* Pd6Ge2Si (P-6, hexagonal), under biaxial strain of +0.5% in the (0001) plane: r²SCAN cell parameter a 6.637 Å, lattice parameter c 3.509 Å, crystal density 10.07 g cm⁻³, mean nearest-neighbour (NN) spacing 2.483 Å, shortest Pd nearest-neighbour distance 2.425 Å, maximum first-shell Pd–neighbour separation r_max 2.993 Å
* TiSnS2Se2 (C2/m), +3% uniaxial strain along [010]: PBE+D3(BJ) cell parameter a 13.05 Å, length of lattice vector b 3.687 Å, lattice parameter c 6.406 Å, crystal density 4.811 g cm⁻³, mean nearest-neighbour (NN) spacing 2.536 Å, shortest S nearest-neighbour distance 2.473 Å
* spinel tricobalt tetraoxide, at 4.5 GPa: GGA-PBE cell parameter a 8.039 Å, crystal density 6.158 g cm⁻³, mean nearest-neighbour (NN) spacing 1.913 Å, shortest Co nearest-neighbour distance 1.912 Å, maximum first-shell Co–neighbour separation r_max 1.916 Å, volume change -2.035 %; vs measured: Co3O4 (H1_1 (spinel type), Fd-3m) at ambient pressure: a = 8.09 Å (diffraction); Co3O4 (cubic, Fd-3m) at ambient pressure: density = 6.07 g/cm³ (298 K)
* InGa2ScN4 (P3m1, trigonal), uniaxial strain ε = +0.5% along [0001]: GGA-PBEsol cell parameter a 3.339 Å, lattice parameter c 10.87 Å, crystal density 5.622 g cm⁻³, mean nearest-neighbour (NN) spacing 2.001 Å, shortest Ga nearest-neighbour distance 1.939 Å, maximum first-shell Ga–neighbour separation r_max 2.018 Å
* W7Mo (P-4m2), +2% uniaxial strain along [110]: r²SCAN cell parameter a 5.090 Å, lattice parameter c 5.029 Å, crystal density 17.63 g cm⁻³, mean nearest-neighbour (NN) spacing 2.602 Å, shortest Mo nearest-neighbour distance 2.515 Å, maximum first-shell Mo–neighbour separation r_max 3.140 Å
* zircon-type ScPO4 (I41/amd), -1% biaxial strain in the (001) plane: GGA-PBE cell parameter a 6.603 Å, lattice parameter c 5.866 Å, crystal density 3.634 g cm⁻³, mean nearest-neighbour (NN) spacing 1.651 Å, shortest Sc nearest-neighbour distance 2.162 Å, maximum first-shell Sc–neighbour separation r_max 2.281 Å; vs measured: unstrained ScPO4 (I41/amd): a = 6.573, c = 5.792 Å (powder X-ray diffraction); unstrained ScPO4 (pretulite, I41/amd): density = 3.71 g/cm³ (calculated from X-ray cell)
* AgRh3Fe2O8 (R3m, rhombohedral): PBE+U cell parameter a 6.260 Å, lattice parameter c 14.57 Å
* HfGeSi2O8 (Pm, monoclinic), under biaxial strain of +1.5% in the (010) plane: GGA-PBEsol cell parameter a 4.451 Å, length of lattice vector b 2.845 Å, lattice parameter c 9.059 Å, crystal density 6.302 g cm⁻³, mean nearest-neighbour (NN) spacing 1.856 Å, shortest Hf nearest-neighbour distance 2.004 Å
* CoPtAl2 (P4/mmm, tetragonal), at 6 GPa: GGA-PBEsol cell parameter a 2.937 Å, lattice parameter c 5.781 Å, crystal density 10.25 g cm⁻³, mean nearest-neighbour (NN) spacing 2.496 Å, mean bond length between the Pt site and its 8 nearest neighbours 2.604 Å
* zinc(II) oxide (ZnO), under biaxial strain of +1.5% in the (0001) plane: GGA-PBE cell parameter a 3.336 Å, lattice parameter c 5.231 Å, crystal density 5.361 g cm⁻³, mean nearest-neighbour (NN) spacing 2.016 Å, shortest Zn nearest-neighbour distance 2.016 Å, maximum first-shell Zn–neighbour separation r_max 2.020 Å; vs measured: unstrained ZnO (wurtzite, P63mc): a = 3.249, c = 5.207 Å (300 K); unstrained ZnO (zincite, P63mc): density = 5.66 g/cm³ (293 K)
* Mn2Ag2F7 (Imma, orthorhombic): PBE+U cell parameter a 7.611 Å, length of lattice vector b 10.75 Å, lattice parameter c 7.888 Å
* Sr2HfFeO6 (Fm-3m, cubic): LDA cell parameter a 7.733 Å, crystal density 7.261 g cm⁻³, mean nearest-neighbour (NN) spacing 2.040 Å
* Ge2InSbTe5 (P3m1, trigonal): rev-vdW-DF2 cell parameter a 4.244 Å, lattice parameter c 17.17 Å, crystal density 6.321 g cm⁻³, mean nearest-neighbour (NN) spacing 2.932 Å; vs measured: Ge2InSbTe5 (trigonal, P-3m1): density = 6.4356 g/cm³ (X-ray density from lattice parameters)
* LaTiNO2 (Pmma, orthorhombic), at 15 GPa: r²SCAN cell parameter a 5.494 Å, length of lattice vector b 3.787 Å, lattice parameter c 5.539 Å, crystal density 6.710 g cm⁻³, mean nearest-neighbour (NN) spacing 2.049 Å, shortest O nearest-neighbour distance 1.910 Å
* GaAl4As4Sb (R3m, rhombohedral): GGA-PBE cell parameter a 4.127 Å, lattice parameter c 50.60 Å, crystal density 4.000 g cm⁻³, mean nearest-neighbour (NN) spacing 2.501 Å, shortest Sb nearest-neighbour distance 2.605 Å, maximum first-shell Sb–neighbour separation r_max 2.681 Å
* ordered ZnS0.8Se0.2 (R3m, rhombohedral): GGA-PBEsol cell parameter a 3.825 Å, lattice parameter c 46.99 Å, crystal density 4.469 g cm⁻³, mean nearest-neighbour (NN) spacing 2.330 Å
* Ag5CuSn2 (P2_1/m, monoclinic), uniaxial strain ε = +1.2% along [001]: GGA-PBEsol cell parameter a 7.716 Å, length of lattice vector b 4.663 Å, lattice parameter c 7.887 Å, crystal density 9.944 g cm⁻³, mean nearest-neighbour (NN) spacing 2.847 Å, shortest Ag nearest-neighbour distance 2.816 Å
* InAlBN3 (Cm, monoclinic): GGA-PBEsol cell parameter a 10.13 Å, length of lattice vector b 3.005 Å, lattice parameter c 4.407 Å, crystal density 5.350 g cm⁻³, mean nearest-neighbour (NN) spacing 1.734 Å, lattice parameter β (conventional cell) 115.8 deg
* Cu2InGaSe4 (I-4, tetragonal), uniaxial strain ε = +1.5% along [001]: GGA-PBEsol cell parameter a 5.641 Å, lattice parameter c 11.55 Å, crystal density 5.671 g cm⁻³, mean nearest-neighbour (NN) spacing 2.429 Å, shortest In nearest-neighbour distance 2.607 Å, maximum first-shell In–neighbour separation r_max 2.607 Å
* ordered Sn0.125Si0.875 (P3m1, trigonal), uniaxial strain ε = +1.2% along [0001]: r²SCAN cell parameter a 3.916 Å, lattice parameter c 13.20 Å, crystal density 2.988 g cm⁻³, mean nearest-neighbour (NN) spacing 2.400 Å, shortest Si nearest-neighbour distance 2.367 Å, maximum first-shell Si–neighbour separation r_max 2.620 Å
* Li2SrTa2O7 (I4/mmm, tetragonal), under biaxial strain of +1.2% in the (001) plane: GGA-PBE cell parameter a 4.022 Å, lattice parameter c 18.24 Å, crystal density 6.477 g cm⁻³, mean nearest-neighbour (NN) spacing 2.056 Å, shortest Li nearest-neighbour distance 2.094 Å, maximum first-shell Li–neighbour separation r_max 2.094 Å; vs measured: unstrained Li2SrTa2O7 (I4/mmm): a = 3.95, c = 18.2 Å (diffraction)
* TaWN2 (P3m1, trigonal), under biaxial strain of +3% in the (11-20) plane: GGA-PBE cell parameter a 3.104 Å, lattice parameter c 6.387 Å, crystal density 12.70 g cm⁻³, mean nearest-neighbour (NN) spacing 2.017 Å, shortest W nearest-neighbour distance 2.002 Å, maximum first-shell W–neighbour separation r_max 2.150 Å
* NiO8Cl2, sheet: GGA-PBEsol cell parameter a 4.718 Å, mean nearest-neighbour (NN) spacing 1.510 Å, thickness between the outermost atoms 6.321 Å, shortest Ni nearest-neighbour distance 2.029 Å, maximum first-shell Ni–neighbour separation r_max 2.029 Å
* ZnIn2Se4 (I-4), -1% biaxial strain in the (001) plane: GGA-PBEsol cell parameter a 5.619 Å, lattice parameter c 11.62 Å, crystal density 5.532 g cm⁻³, mean nearest-neighbour (NN) spacing 2.496 Å, shortest Se nearest-neighbour distance 2.454 Å, maximum first-shell Se–neighbour separation r_max 2.605 Å; vs measured: unstrained ZnIn2Se4 (defect chalcopyrite, I-4): a = 5.711, c = 11.42 Å (298 K), density = 5.44 g/cm³